First-principles data

When half-Heusler PbNiTi is calculated with r2SCAN, the magnetization M is 0.00 Bohr magnetons per atom.
When barium iron tantalate in Fm-3m is calculated with r2SCAN+U, the average volume per atom is 13.4 Å³/atom.
We ran r2SCAN on Ru<sub>2</sub>P<sub>2</sub>O<sub>7</sub> in P-31m and found that its magnetization M is 0.00 Bohr magnetons per atom.
When perovskite lanthanum tungsten nitride is calculated with GW (G₀W₀@r2SCAN), the theoretical band gap is 1.94 eV. In experiments on LaWN3 (R3c), the band gap is 1.2 eV (powder).
We ran DD-r2SCANH on sodium peroxide in P-62m and found that its excess of the smallest direct bandgap over the fundamental bandgap at the DD-r2SCANH level is 0.47 eV.
When MgIn2S4 in Fd-3m is calculated with PBE, the average volume per atom is 23.1 Å³/atom. As measured, it has a volume of 21.80 Å³/atom (diffraction).
We ran PBE on PbCs<sub>2</sub>F<sub>6</sub> in P-3m1 and found that its theoretical band gap is 3.61 eV.
We ran r2SCAN on Ga<sub>5</sub>CoGd in P4/mmm and found that its ρ<sub>calc</sub> is 7.84 g/cc, its formation energy ΔE<sub>cp</sub> relative to the most competing phases is -11 meV per atom, its cohesive energy E<sub>c</sub> is 3.71 eV atom⁻¹ and its DOS at E<sub>F</sub> is 0.27 per eV per atom.
We ran r2SCAN on Dy3InN in Pm-3m and found that its formation enthalpy is -1.19 eV atom⁻¹.
We ran r2SCAN+rVV10 on ZnNaP in P6<sub>3</sub>/mmc and found that its magnetization M is 0.00 Bohr magnetons per atom.
When Zr<sub>2</sub>Mg<sub>3</sub>Sb<sub>3</sub> in P6<sub>3</sub>/mcm is calculated with PBE, the ρ<sub>calc</sub> is 5.39 g/cc, the formation energy ΔE<sub>cp</sub> relative to the most competing phases is 133 meV per atom, the cohesive energy E<sub>c</sub> is 3.47 eV atom⁻¹ and the DOS at E<sub>F</sub> is 0.58 per eV per atom.
We ran HSEsol on Be<sub>2</sub>MgP<sub>2</sub> in P-3m1 and found that its magnetization M is 0.00 Bohr magnetons per atom.
We ran HSE06 on Li<sub>2</sub>Ge<sub>2</sub>Se<sub>5</sub> in C2 and found that its theoretical band gap is 2.51 eV.
When SnLaSbP in P4/nmm is calculated with r2SCAN, the ρ<sub>calc</sub> is 5.67 g/cc, the formation energy ΔE<sub>cp</sub> relative to the most competing phases is 99 meV per atom, the cohesive energy E<sub>c</sub> is 4.10 eV atom⁻¹ and the DOS at E<sub>F</sub> is 0.21 per eV per atom.
When NiC<sub>2</sub>N<sub>2</sub> in C2/m is calculated with HSE06, the theoretical lowest direct bandgap is 3.40 eV. Measurements on NiC2N2 (I41/amd) find a band gap of 2.0 eV (powder, diffuse reflectance edge).
When dysprosium aluminate in P6<sub>3</sub>cm is calculated with r2SCAN+rVV10, the bulk modulus B<sub>0</sub> is 189 GPa.
We ran r2SCAN on LaLi<sub>2</sub>Ge in Fm-3m and found that its average volume per atom is 19.1 Å³/atom.
When full-Heusler MnRh<sub>2</sub>Sb in Fm-3m is calculated with r2SCAN, the theoretical band gap is 0.00 eV.
We ran r2SCAN+rVV10 on KNaB2S4 in P-1 and found that its formation enthalpy is -0.90 eV atom⁻¹.
When ScCuP<sub>2</sub>Se<sub>6</sub> in P31c is calculated with PBE, the ρ<sub>calc</sub> is 3.82 g/cc, the formation energy ΔE<sub>cp</sub> relative to the most competing phases is -14 meV per atom and the cohesive energy E<sub>c</sub> is 3.55 eV atom⁻¹.
We ran spin-polarised G₀W₀@HSE06 (with PBE+U's spin-orbit coupling added) on manganese trifluoride in C222<sub>1</sub> (start: HSE06) and found that its fundamental gap from one-shot GW on top of HSE06 including spin–orbit effects is 3.95 eV, its CBM spin splitting (G0W0+SOC, HSE06 starting point) is 2.42 eV and its onset of unoccupied d states measured from E<sub>C</sub> (G0W0+SOC, HSE06 starting point) is 0.00 eV.
We ran a fit to the RPA's screening (on r2SCAN's bands) on zinc hexafluorogermanate in Pnn2 and found that its inverse screening length μ is 1.42 Å⁻¹.
When NiIrPS3 in Pmn21 is calculated with r2SCAN+rVV10, the maximum local magnetic moment is 1.31 μ_B, the magnetization is 0.00 T and the energy advantage of parallel spin alignment over the best alternative arrangement is -40.9 meV per magnetic atom.
We ran diffusion Monte Carlo on cohesion (with LDA's fixed nodes) on KAgF6 in R-3 and found that its diffusion Monte Carlo cohesive energy is 2.27 eV atom⁻¹.
When Al<sub>2</sub>B<sub>3</sub>O<sub>6</sub>N in R3m is calculated with r2SCAN, the magnetization M is 0.00 Bohr magnetons per atom.
When VLiRb<sub>2</sub>O<sub>4</sub> in Cmc2<sub>1</sub> is calculated with PBE, the magnetization M is 0.00 Bohr magnetons per atom.
We ran r2SCAN+rVV10 on defect stannite In<sub>2</sub>HgTe<sub>4</sub> and found that its formation enthalpy is -0.38 eV atom⁻¹.
We ran r2SCAN on CuIr<sub>2</sub>Gd<sub>2</sub>Si<sub>3</sub> in Amm2 and found that its formation enthalpy is -0.99 eV atom⁻¹.
We ran r2SCAN+rVV10 on Pb5Bi2O8 in I4/mmm and found that its formation enthalpy is -1.21 eV atom⁻¹.
We ran r2SCAN on IrPb in P63/mmc and found that its magnetization M is 0.00 Bohr magnetons per atom.
When Ni<sub>4</sub>Sm<sub>4</sub>O<sub>11</sub> in P-1 is calculated with r2SCAN+U, the ρ<sub>calc</sub> is 7.66 g/cc and the formation energy ΔE<sub>cp</sub> relative to the most competing phases is 61 meV per atom.
We ran r2SCAN on CoMgSi in Imma and found that its maximum local magnetic moment is 0.88 μ_B, its magnetization is 0.24 T, its modulus of the electron spin polarization P(E<sub>F</sub>) is 42 % and its energy advantage of parallel spin alignment over the best alternative arrangement is 13.5 meV per magnetic atom.